{"formula": "Ba2Li6In", "sg": "P-3m1, No. 164", "case": "-1.5% uniaxial strain along [0001]", "xc": "HSE06 hybrid DFT", "atomic volume [A^3/atom]": 29}
{"formula": "VW2Se4Te2", "sg": "P3m1", "xc": "r2SCAN+rVV10", "atomic volume [A^3/atom]": 23}
{"formula": "Hf2SSeTe2", "sg": "Pmm2, No. 25", "case": "at 1.5 GPa", "xc": "MACE-MPA-0 (machine-learned potential)", "atomic volume [A^3/atom]": 28}
{"formula": "Ga3AlSe3S", "sg": "P3m1, No. 156", "case": "at 1.5 GPa", "xc": "PBEsol+D3(BJ)", "atomic volume [A^3/atom]": 22}
{"formula": "MgZnSe2", "sg": "I-42d", "xc": "MS1", "atomic volume [A^3/atom]": 25}
{"formula": "CuCd2InS4", "sg": "Cm", "xc": "r2SCAN meta-GGA", "atomic volume [A^3/atom]": 23}
{"formula": "Au5Cu4Ge2Sb", "sg": "P3m1", "xc": "DFT (PBEsol)", "atomic volume [A^3/atom]": 16}
{"formula": "Mo2NiPt", "sg": "Pmm2, No. 25", "case": "at 6 GPa", "xc": "r2SCAN+SOC", "atomic volume [A^3/atom]": 14}
{"formula": "Ti5Mg2", "sg": "C2/m, No. 12", "case": "+0.75% uniaxial strain along [010]", "xc": "MACE-MPA-0 (machine-learned potential)", "atomic volume [A^3/atom]": 18}
{"formula": "Ni3Sn2Sb", "sg": "Cmcm, No. 63", "xc": "DFT (PBEsol)", "atomic volume [A^3/atom]": 17}
{"formula": "Ti5Cu3", "sg": "P4/mmm, No. 123", "xc": "rev-vdW-DF2", "atomic volume [A^3/atom]": 15}
{"formula": "Sn4Ge2Se3Te3", "sg": "P2/m, No. 10", "case": "at 4 GPa", "xc": "r2SCAN meta-GGA", "atomic volume [A^3/atom]": 26}
{"formula": "U2SbN2", "sg": "P-3m1, No. 164", "xc": "HSE06 hybrid DFT", "atomic volume [A^3/atom]": 19, "measured": "U2SbN2 (I4/mmm): volume 18.70 Å³/atom (diffraction)"}
{"formula": "SnSi4O9", "sg": "C2", "case": "at 1.5 GPa", "xc": "PET-OMAD-S (machine-learned potential)", "atomic volume [A^3/atom]": 11}
{"formula": "ZrNbPd12Sb2", "sg": "I4/mmm, No. 139", "case": "-0.8% uniaxial strain along [100]", "xc": "PET-OMat-S (machine-learned potential)", "atomic volume [A^3/atom]": 16}
{"formula": "Fe2Pt7", "sg": "P-31m, No. 162", "case": "+1% uniaxial strain along [0001]", "xc": "DFT (PBEsol)", "atomic volume [A^3/atom]": 14}
{"formula": "CBrN", "sg": "R3m, No. 160", "xc": "r2SCAN+D3(BJ)", "atomic volume [A^3/atom]": 22}
{"formula": "VPdAu", "sg": "Pmmm, No. 47", "case": "+1% uniaxial strain along [001]", "xc": "PET-OMat-S (machine-learned potential)", "atomic volume [A^3/atom]": 15}
{"formula": "Ru3ZnGe2", "sg": "P4/mmm", "case": "at 9 GPa", "xc": "r2SCAN meta-GGA", "atomic volume [A^3/atom]": 13}
{"formula": "Ti3ZrS8", "sg": "R-3m", "xc": "rev-vdW-DF2", "atomic volume [A^3/atom]": 20}
{"formula": "ZrPtSb", "sg": "Pnma", "xc": "DFT (PBEsol)", "atomic volume [A^3/atom]": 19}
{"formula": "CuGaSi2O6", "sg": "R3", "case": "+1% biaxial strain in the (0001) plane", "xc": "BLYP", "atomic volume [A^3/atom]": 10}
{"formula": "Mn2AgAl3", "sg": "P4/mmm", "case": "-4.5% uniaxial strain along [001]", "xc": "WC", "atomic volume [A^3/atom]": 14}
{"formula": "Ga2Al4N3As3", "sg": "Cm, No. 8", "xc": "DFT (PBEsol)", "atomic volume [A^3/atom]": 16}